rhombohedral indium gallium sulfide InGaS$_{3}$ (R32)
functional: PET-OMAD-S (machine-learned potential)
polycrystalline shear modulus in the Voigt-Reuss-Hill approximation: 27.76 GPa
polycrystalline Young's modulus (Hill): 74.99 GPa
elastic tensor component C$_{11}$: 135.3 GPa
elastic tensor component C$_{12}$: 74.73 GPa
elastic tensor component C$_{13}$: 52.14 GPa
elastic tensor component C$_{33}$: 127.9 GPa

monoclinic potassium lithium silver selenide KLiAg$_{6}$Se$_{4}$ (Cm)
functional: PET-OMAD-S (machine-learned potential)
polycrystalline shear modulus in the Voigt-Reuss-Hill approximation: 9.24 GPa
polycrystalline Young's modulus (Hill): 24.91 GPa
highest zone-center phonon frequency of the computed cell: 189.3 cm-1

monoclinic Pt-Cu compound PtCu$_{5}$ (C2/m)
functional: MEAM (force field)
polycrystalline shear modulus in the Voigt-Reuss-Hill approximation: 49.22 GPa
polycrystalline Young's modulus (Hill): 133.5 GPa
Poisson's ratio from the Hill-averaged bulk and shear moduli: 0.356
isotropic aggregate V$_{P}$: 4.399 km s⁻¹
aggregate shear-wave velocity V$_{S}$: 2.079 km s⁻¹
Debye temperature Θ$_{D}$ from the average sound velocity: 300.4 K

orthorhombic Ba$_{2}$OI$_{2}$ (Ibam)
functional: PBE
polycrystalline shear modulus in the Voigt-Reuss-Hill approximation: 7.99 GPa
polycrystalline Young's modulus (Hill): 21.33 GPa
Poisson's ratio from the Hill-averaged bulk and shear moduli: 0.334

monoclinic manganese vanadium oxide Mn$_{2}$V$_{2}$O$_{7}$ (C2/m)
functional: LDA
polycrystalline shear modulus in the Voigt-Reuss-Hill approximation: 47.46 GPa
polycrystalline Young's modulus (Hill): 128.1 GPa
largest single-site spin moment (m$_{max}$): 3.518 Bohr magnetons
Poisson's ratio from the Hill-averaged bulk and shear moduli: 0.349
isotropic aggregate V$_{P}$: 6.951 km s⁻¹
aggregate shear-wave velocity V$_{S}$: 3.346 km s⁻¹
lab value: Mn2V2O7 (alpha, triclinic, P-1): ordered moment 5.19 μB (single crystal, for Mn, 4 K, single-crystal neutron diffraction refinement)

rhombohedral ZnTlY$_{3}$As$_{3}$P (R3m)
functional: PET-OMat-S (machine-learned potential)
polycrystalline shear modulus in the Voigt-Reuss-Hill approximation: 9.22 GPa
polycrystalline Young's modulus (Hill): 25.50 GPa
highest zone-center phonon frequency of the computed cell: 278.6 cm-1
formation energy referenced to the P$\bar{4}$3m phases of Y$_{3}$TlZnP$_{4}$ and Y$_{3}$TlZnAs$_{4}$: -1.107 meV atom⁻¹

trigonal B$_{6}$P$_{5}$N (P31m)
functional: PET-MAD-S 1.6 (machine-learned potential)
polycrystalline shear modulus in the Voigt-Reuss-Hill approximation: 174.4 GPa
polycrystalline Young's modulus (Hill): 398.4 GPa
elastic tensor component C$_{11}$: 436.8 GPa
elastic tensor component C$_{12}$: 78.84 GPa
elastic tensor component C$_{13}$: 36.21 GPa
elastic tensor component C$_{33}$: 492.2 GPa

orthorhombic Fe-Co-Ni compound Fe$_{3}$CoNi$_{3}$ (Imm2)
functional: MACE-MPA-0 (machine-learned potential)
polycrystalline shear modulus in the Voigt-Reuss-Hill approximation: 68.19 GPa
polycrystalline Young's modulus (Hill): 180.4 GPa

monoclinic W$_{2}$NbCN$_{2}$ (Cm)
functional: PET-OMAD-S (machine-learned potential)
polycrystalline shear modulus in the Voigt-Reuss-Hill approximation: 204.5 GPa
polycrystalline Young's modulus (Hill): 513.4 GPa
Poisson's ratio from the Hill-averaged bulk and shear moduli: 0.255

monoclinic hafnium zirconium titanium silicide HfZrTi$_{2}$Si$_{8}$ (Cm)
functional: PET-MAD-S 1.6 (machine-learned potential)
polycrystalline shear modulus in the Voigt-Reuss-Hill approximation: 96.19 GPa
polycrystalline Young's modulus (Hill): 230.8 GPa
Poisson's ratio from the Hill-averaged bulk and shear moduli: 0.200

monoclinic magnesium cadmium zinc oxide Mg$_{2}$CdZn$_{3}$O$_{6}$ (C2)
functional: MACE-MPA-0 (machine-learned potential)
polycrystalline shear modulus in the Voigt-Reuss-Hill approximation: 36.58 GPa
polycrystalline Young's modulus (Hill): 98.87 GPa
highest zone-center phonon frequency of the computed cell: 517.1 cm-1
formation energy referenced to the P$\bar{4}$m2 phases of CdZnO$_{2}$ and MgZnO$_{2}$: 3.625 meV atom⁻¹
Poisson's ratio from the Hill-averaged bulk and shear moduli: 0.351
isotropic aggregate V$_{P}$: 5.748 km s⁻¹

monoclinic Ga$_{3}$In$_{3}$As$_{2}$PSb$_{3}$ (Pm)
functional: SevenNet-0 (machine-learned potential)
polycrystalline shear modulus in the Voigt-Reuss-Hill approximation: 16.11 GPa
polycrystalline Young's modulus (Hill): 42.85 GPa
highest zone-center phonon frequency of the computed cell: 285.2 cm-1
formation energy referenced to the Pm phases of InGaAsSb and InGaPSb: 3.053 meV atom⁻¹

tetragonal Si$_{4}$C$_{2}$SnGe (I$\bar{4}$)
functional: MACE-MPA-0 (machine-learned potential)
polycrystalline shear modulus in the Voigt-Reuss-Hill approximation: 26.94 GPa
polycrystalline Young's modulus (Hill): 74.36 GPa
highest zone-center phonon frequency of the computed cell: 502.8 cm-1
formation energy referenced to the I$\bar{4}$2d phases of Si$_{2}$CGe and Si$_{2}$CSn: 13.25 meV atom⁻¹
Poisson's ratio from the Hill-averaged bulk and shear moduli: 0.380
isotropic aggregate V$_{P}$: 5.744 km s⁻¹

monoclinic Ga$_{4}$Se$_{3}$S (Cm)
functional: r2SCAN+D3(BJ)
polycrystalline shear modulus in the Voigt-Reuss-Hill approximation: 20.34 GPa
polycrystalline Young's modulus (Hill): 50.32 GPa
Poisson's ratio from the Hill-averaged bulk and shear moduli: 0.237

trigonal Si$_{6}$SnGe$_{5}$ (P31m)
functional: PET-OMat-S (machine-learned potential)
polycrystalline shear modulus in the Voigt-Reuss-Hill approximation: 47.53 GPa
polycrystalline Young's modulus (Hill): 115.8 GPa
highest zone-center phonon frequency of the computed cell: 442.9 cm-1
formation energy referenced to the P$\bar{6}$m2 phases of SiGe and SiSn: 9.810 meV atom⁻¹
Poisson's ratio from the Hill-averaged bulk and shear moduli: 0.218
empirically estimated Vickers hardness: 7.177 GPa

trigonal copper indium aluminum oxide Cu$_{2}$InAlO$_{4}$ (P$\bar{3}$m1)
functional: PBEsol
polycrystalline shear modulus in the Voigt-Reuss-Hill approximation: 47.99 GPa
polycrystalline Young's modulus (Hill): 130.2 GPa
elastic tensor component C$_{11}$: 199.3 GPa
elastic tensor component C$_{33}$: 450.1 GPa
elastic tensor component C$_{44}$: 24.12 GPa